formula	space group	case	method	remark	result	measured
Be3Cd2Zn2Te7	R3m	-	PBEsol	-	Debye temperature derived from elastic moduli 229.1 K	-
Na₂AgTlBr₆	#146	-	HISS	-	computed band gap 2.1 eV	-
Rb₂TeF₄Br₂	#139	-	SevenNet-l3i5 (machine-learned potential)	-	C44 2.74 GPa; Voigt-Reuss-Hill Poisson ratio ν_VRH 0.369; polycrystalline longitudinal elastic wave velocity v_l 2.293 km/s; isotropic aggregate V_S 1.045 km/s; Debye temperature derived from elastic moduli 114.2 K	-
zincblende BeSe	-	-0.5% biaxial strain in the (001) plane	r²SCAN+rVV10	-	cell volume per atom 17 A^3/atom	-
orthorhombic V₂O₅	#59	-	HSE06+D3(BJ)	-	lowest ω_opt(Γ) (< 0 if imaginary) 67.19 cm-1	-
In₃GaP₃As	#6	at 6 GPa	HSE06	-	maximum distance from As to its first-shell neighbors 2.571 angstrom; volumetric strain -7.063 %	-
In2AsN	P4/mmm	-	HSE06	-	cell volume per atom 18 A^3/atom	-
SrScRu₂Ge₂	#99	-	PET-OMAD-S (machine-learned potential)	-	C44 18.02 GPa; Voigt-Reuss-Hill Poisson ratio ν_VRH 0.274; polycrystalline longitudinal elastic wave velocity v_l 3.971 km/s; isotropic aggregate V_S 2.218 km/s; Debye temperature derived from elastic moduli 268.6 K	-
Au5Ag	P-62m	-	PBEsol	-	cell volume per atom 17 A^3/atom	-
Mg₂Zn₃HgO₆	#5	-	PBEsol	doubtful: the cell and its end members may not have kept one structure	enthalpy of mixing ΔH_mix from the C2/m end members Mg₅HgO₆ and Zn₅HgO₆ -4.325 meV per atom	-
ScGaIn₂S₆	#6	-	r2SCAN	-	static k value 12	-
Ta₂O₅	#65	-	r²SCAN+D3(BJ)-ATM	-	cell volume per atom 14 A^3/atom	Ta2O5 (Pmmm): volume = 12.73 Å³/atom (diffraction)
Mg2SiO4	I-42d	-	r2SCAN	-	cell volume per atom 11 A^3/atom	Mg2SiO4 (Pnma): volume = 10.37 Å³/atom (diffraction)
Ag₂SiSe₃	#14	-3.6% uniaxial strain along [010]	r2SCAN	-	cell volume per atom 24 A^3/atom	-
KNa₄CuO₂Se	#123	-	LDA	-	cell volume per atom 20 A^3/atom	-
Cs₂MgI₂Cl₂	#139	-	r2SCAN	-	highest Γ-point phonon frequency of the simulation cell 219.5 cm-1; enthalpy of mixing ΔH_mix from the I4/mmm end members Cs₂MgCl₄ and Cs₂MgI₄ -13.13 meV per atom	-